DFT results

GeSeSO₈ [Cm] was studied in DSH+SOC, where its computed band gap equals 7.80 eV.
Ag₄ZrY [Cmmm] was studied in HSE12s, where its computed band gap equals 0.00 eV.
Within HSE, Lu2C3N6 [R32] (+2.25% biaxial strain in the (10-10) plane, other dimensions held) is found to have a computed band gap of 4.83 eV.
Al₃BN₂As₂ [Cm] was studied in rSCAN (remark: doubtful: the gap is so narrow that the bands may be crossed or inverted), where its computed band gap equals 0.13 eV.
SnAg₂Au [P4/mmm] was studied in GGA-PBEsol, where its computed band gap equals 0.00 eV.
SnCd₃Se₄ [I-42m] (+2% axial strain along [100] at fixed cross-section) was studied in DFT-LDA, where its computed band gap equals 1.01 eV.
Zn4SSe3 [P3m1] (-1% biaxial strain in the (0001) plane) was studied in GGA-PBEsol, where its computed band gap equals 1.34 eV.
GaInSc₂O₆ [P-3m1] (at a pressure of 3 GPa) was studied in v2-sregTM, where its computed band gap equals 2.49 eV.
Within r²SCAN, Al₂BaAs₂ [R-3m] is found to have a computed band gap of 0.00 eV.
lithium niobite (NbLiO₂) (under uniaxial strain of +1% in the [11-20] direction) was studied in r²SCAN, where its computed band gap equals 1.72 eV.
alpha-SnWO₄ (+2.25% (100) biaxial strain, out-of-plane dimension fixed) was studied in HSE (remark: doubtful: two programs disagree under PBEsol), where its computed band gap equals 2.65 eV. In experiments on unstrained SnWO4 (α, Pnna), the band gap is 1.7 eV (approximate).
Ga₄In₂PAs₅ [Pmm2] was studied in HSE, where its computed band gap equals 1.01 eV.
wolframite-type NbGaO₄ was studied in HSE, where its computed band gap equals 4.67 eV.
Within DSH, Zn₂SnMg₂Te₅ [Imm2] (same cell size and shape as Cd₂SnZn₂Te₅) is found to have a computed band gap of 1.73 eV.
Cu₄ZnRh [F-43m] (same cell size and shape as RhAuCu₄) was studied in LAK, where its computed band gap equals 0.00 eV.
Within r²SCAN, luzonite-type In₀.₂₅Ga₀.₇₅N (under uniaxial strain of +1% in the [110] direction) is found to have a computed band gap of 1.29 eV. As measured, In0.25Ga0.75N (alloy, wurtzite, P63mc) has a band gap of 2.71 eV (film, spectroscopic ellipsometry).
Zn₃Sr₂O₅ [Immm] was studied in HSE, where its computed band gap equals 2.01 eV.
Within HSE, SrBaSeSO₈ [P3m1] (+1% (10-10) biaxial strain, out-of-plane dimension fixed) is found to have a computed band gap of 6.13 eV.
ordered HgS₀.₂₅Te₀.₇₅ [R3m] (same cell size and shape as Cd₄STe₃) was studied in HSE, where its computed band gap equals 0.00 eV.
Within HSE, BAs [R-3m] is found to have a computed band gap of 0.96 eV. Experiment gives BAs (zincblende, F-43m) a band gap of 1.82 eV.
Within WC, TaTiN₂ [Pmmn] is found to have a computed band gap of 0.00 eV.
Within r2SCAN0, Mo₂BaO₄ [I4₁/amd] (same cell size and shape as CaMo₂O₄) is found to have a computed band gap of 3.08 eV.
Within r2SCAN0, HfSiGe₂O₈ [Cmmm] is found to have a computed band gap of 5.49 eV.
ordered Mg₃In₀.₅Al₀.₅ [Amm2] was studied in HSE, where its computed band gap equals 0.00 eV.